First-principles data

1. Sc2AlGaN4 in C2/m: r²SCAN lattice parameter along the a axis 10.02 Å, b-axis lattice constant 3.075 Å, c 5.326 Å, theoretical density 4.990 g/cm³, mean NN distance 2.126 Å, lattice angle β of the conventional cell 100.3 degrees
2. Cs2AuAs in Cmcm, +1.5% biaxial strain in the (001) plane: r²SCAN lattice parameter along the a axis 11.30 Å, b-axis lattice constant 7.935 Å, c 6.695 Å, theoretical density 5.948 g/cm³, mean NN distance 3.111 Å, smallest first-neighbour distance of gold 2.505 Å
3. PdSi3Sr in No. 107: r²SCAN lattice parameter along the a axis 4.312 Å, c 10.00 Å, theoretical density 4.969 g/cm³, mean NN distance 2.611 Å [observed: a = 4.296 Å (X-ray powder diffraction)]
4. hcp cobalt in No. 194: PBEsol lattice parameter along the a axis 2.458 Å, c 3.967 Å, theoretical density 9.431 g/cm³, mean NN distance 2.439 Å, smallest first-neighbour distance of cobalt 2.439 Å, longest Co–neighbour distance in the first coordination sphere 2.458 Å [observed: a = 2.51, c = 4.07 Å (hcp), density 8.7 g/cm³ (cast)]
5. HfPtSSe3 in No. 156, under biaxial strain of +3% in the (0001) plane: HSE06+D3 lattice parameter along the a axis 3.790 Å, c 11.40 Å, theoretical density 7.522 g/cm³, mean NN distance 2.558 Å, smallest first-neighbour distance of sulfur 2.559 Å, longest S–neighbour distance in the first coordination sphere 2.559 Å
6. Al2C2Ti3V in No. 156: r²SCAN lattice parameter along the a axis 3.006 Å, c 13.58 Å, theoretical density 4.258 g/cm³, mean NN distance 2.259 Å
7. Au2Pt3Rh3Zn4 in No. 139, -2.4% uniaxial strain parallel to [001]: r²SCAN lattice parameter along the a axis 4.257 Å, c 19.16 Å, theoretical density 14.82 g/cm³, mean NN distance 2.614 Å, smallest first-neighbour distance of rhodium 2.574 Å, avg. transverse strain εT 1.131 %
8. Pt4S2Se5Te in P3m1, +1% biaxial strain in the (0001) plane: r2SCAN+D3(BJ) lattice parameter along the a axis 3.760 Å, c 20.37 Å, theoretical density 9.099 g/cm³, mean NN distance 2.508 Å, smallest first-neighbour distance of sulfur 2.453 Å, longest S–neighbour distance in the first coordination sphere 2.455 Å